Calculated properties

Q: What does r²SCAN give for intermetallic TiPdZn2 in Pmmn?
A: The calculated density is 8.188 g/cc, the nearest-neighbor distance averaged over all atoms is 2.647 Å, the lattice parameter along the a axis is 4.389 Å, the unit-cell edge length b is 5.910 Å, the lattice parameter c is 4.458 Å and the average Zn-site bond length (12 nearest neighbors) is 2.743 Å.

Q: What does HSE06 give for barium iron zinc fluoride (BaFeZnF6) in P312?
A: The calculated density is 4.294 g/cc, the nearest-neighbor distance averaged over all atoms is 2.110 Å, the lattice parameter along the a axis is 5.497 Å, the lattice parameter c is 5.506 Å and the average Fe-site bond length (6 nearest neighbors) is 2.080 Å.

Q: What does r²SCAN give for molybdenum silicide (Mo3Si4) in I4/mmm?
A: The calculated density is 6.937 g/cc, the nearest-neighbor distance averaged over all atoms is 2.576 Å, the lattice parameter along the a axis is 3.184 Å, the lattice parameter c is 18.89 Å and the average distance from the Mo site to its first coordination shell is 2.776 Å.

Task: estimate the GGA-PBEsol result for Mg7S5SeTe in R3m.
Answer: calculated density 3.367 g/cc, nearest-neighbor distance averaged over all atoms 2.645 Å, lattice parameter along the a axis 3.766 Å, lattice parameter c 64.67 Å and average distance from the Mg site to its first coordination shell 2.649 Å

Task: estimate the HSE06 result for magnesium mercury sulfide (Mg2Hg5S7) in R3m.
Answer: calculated density 6.053 g/cc, nearest-neighbor distance averaged over all atoms 2.516 Å, lattice parameter along the a axis 4.143 Å and average Hg-site bond length (4 nearest neighbors) 2.555 Å

Q: What does GGA-PBEsol give for erbium zirconium titanium phosphide (ErZrTi2P2) in I4mm?
A: The calculated density is 6.833 g/cc, the nearest-neighbor distance averaged over all atoms is 2.653 Å, the lattice parameter along the a axis is 3.730 Å, the lattice parameter c is 14.54 Å and the average Er-site bond length (5 nearest neighbors) is 2.765 Å.

Task: estimate the GGA-PBEsol result for PbSSeSn in Pmm2.
Answer: calculated density 6.834 g/cc, nearest-neighbor distance averaged over all atoms 2.861 Å, lattice parameter along the a axis 4.183 Å, unit-cell edge length b 5.926 Å, lattice parameter c 4.284 Å and average Pb-site bond length (6 nearest neighbors) 2.986 Å

Q: What does rVV10 give for NiMgS2 in P-4m2?
A: The calculated density is 3.180 g/cc, the nearest-neighbor distance averaged over all atoms is 2.363 Å, the lattice parameter along the a axis is 4.352 Å, the lattice parameter c is 4.055 Å and the average Mg-site bond length (4 nearest neighbors) is 2.363 Å.

Task: estimate the GGA-PBEsol result for Br2ClInTl in P1.
Answer: calculated density 5.058 g/cc, nearest-neighbor distance averaged over all atoms 2.781 Å, lattice parameter along the a axis 7.587 Å, unit-cell edge length b 7.650 Å, lattice parameter c 7.864 Å and average distance from Cl to the nearest atom 2.551 Å

Task: estimate the GGA-PBEsol result for GaBi in P4/nmm.
Answer: calculated density 9.022 g/cc, nearest-neighbor distance averaged over all atoms 2.952 Å, lattice parameter along the a axis 4.669 Å, lattice parameter c 4.705 Å and average Ga-site bond length (12 nearest neighbors) 3.325 Å

Task: estimate the HSE06 result for ordered Zn2Sn0.25Ge0.75O4 in Cm.
Answer: calculated density 6.086 g/cc, nearest-neighbor distance averaged over all atoms 1.894 Å, lattice parameter along the a axis 14.71 Å, unit-cell edge length b 5.920 Å, lattice parameter c 8.570 Å and angle between the a and c axes of the conventional cell 125.3 degrees

Q: What does r2SCAN+D3(BJ) give for ordered InSbS1.5Se1.5 in R3m?
A: The calculated density is 5.398 g/cc, the nearest-neighbor distance averaged over all atoms is 2.682 Å, the lattice parameter along the a axis is 3.935 Å, the lattice parameter c is 55.48 Å and the average In-site bond length (6 nearest neighbors) is 2.750 Å.

Task: estimate the r²SCAN result for lanthanum vanadium oxide (LaVO4) in I41/a.
Answer: calculated density 5.220 g/cc, nearest-neighbor distance averaged over all atoms 1.851 Å, lattice parameter along the a axis 5.199 Å, lattice parameter c 11.95 Å and average V-site bond length (4 nearest neighbors) 1.718 Å

Q: What does r²SCAN give for Zr2TiSiO8 in C222?
A: The calculated density is 4.430 g/cc, the nearest-neighbor distance averaged over all atoms is 1.877 Å, the lattice parameter along the a axis is 5.390 Å, the unit-cell edge length b is 9.960 Å, the lattice parameter c is 5.396 Å and the average Si-site bond length (6 nearest neighbors) is 1.827 Å.

Q: What does r²SCAN give for GeO4Sr2 in P21/m?
A: The calculated density is 4.703 g/cc, the nearest-neighbor distance averaged over all atoms is 1.964 Å, the lattice parameter along the a axis is 5.732 Å, the unit-cell edge length b is 5.858 Å, the lattice parameter c is 6.950 Å and the angle between the a and c axes of the conventional cell is 109.3 degrees.

Q: What does GGA-PBEsol give for O-form O5P2?
A: The calculated density is 2.584 g/cc, the nearest-neighbor distance averaged over all atoms is 1.512 Å, the lattice parameter along the a axis is 8.120 Å, the unit-cell edge length b is 16.45 Å, the lattice parameter c is 5.462 Å and the average O-site bond length (2 nearest neighbors) is 1.767 Å.
Measurements on O5P2 (Fdd2) find a density of 2.7 g/cm³ (orthorhombic) and a = 8.115, b = 16.314, c = 5.265 Å (diffraction, on the paper's own axes).

Task: estimate the r²SCAN result for Ca2PN3 in Cmc21.
Answer: calculated density 3.073 g/cc, nearest-neighbor distance averaged over all atoms 1.883 Å, lattice parameter along the a axis 10.84 Å, unit-cell edge length b 6.146 Å, lattice parameter c 4.971 Å and average Ca-site bond length (4 nearest neighbors) 2.417 Å

Task: estimate the r²SCAN result for intermetallic WCuIrRh in I-4m2.
Answer: calculated density 16.32 g/cc, nearest-neighbor distance averaged over all atoms 2.663 Å, lattice parameter along the a axis 3.902 Å, lattice parameter c 7.251 Å and average Cu-site bond length (12 nearest neighbors) 2.695 Å

Task: estimate the r²SCAN result for GeO8Zr3 in C2/m.
Answer: calculated density 5.502 g/cc, nearest-neighbor distance averaged over all atoms 1.981 Å, lattice parameter along the a axis 9.419 Å, unit-cell edge length b 6.360 Å, lattice parameter c 4.779 Å and angle between the a and c axes of the conventional cell 90.19 degrees

Task: estimate the GGA-PBEsol result for sodium tin aluminum fluoride (NaSnAlF6) in P1.
Answer: calculated density 3.624 g/cc, nearest-neighbor distance averaged over all atoms 1.914 Å, unit-cell edge length b 5.422 Å, lattice parameter c 5.475 Å and average Na-site bond length (9 nearest neighbors) 2.751 Å

Q: What does r²SCAN give for Al3As5B2 in I-4m2?
A: The calculated density is 4.176 g/cc, the nearest-neighbor distance averaged over all atoms is 2.291 Å, the lattice parameter along the a axis is 3.728 Å, the lattice parameter c is 27.31 Å and the average B-site bond length (4 nearest neighbors) is 2.184 Å.

Q: What does r²SCAN give for ordered SrSe0.6S0.2Te0.2 in Cm?
A: The calculated density is 4.388 g/cc, the nearest-neighbor distance averaged over all atoms is 3.074 Å, the lattice parameter along the a axis is 14.10 Å, the unit-cell edge length b is 6.340 Å, the lattice parameter c is 9.981 Å and the angle between the a and c axes of the conventional cell is 134.9 degrees.

Task: estimate the r²SCAN result for strontium tin fluoride (SrSnF6) in Fm-3m.
Answer: calculated density 3.169 g/cc, nearest-neighbor distance averaged over all atoms 2.025 Å, lattice parameter along the a axis 8.756 Å and average Sn-site bond length (6 nearest neighbors) 1.970 Å
In the lab, it shows a = 8.594 Å (ordered ReO3 type, cubic, form listed for 953 K and below).

Q: What does HSE06 give for AlBGa2N4 in P-42m?
A: The calculated density is 5.073 g/cc, the nearest-neighbor distance averaged over all atoms is 1.742 Å, the lattice parameter along the a axis is 4.244 Å, the lattice parameter c is 4.239 Å and the average distance from the N site to its first coordination shell is 1.640 Å.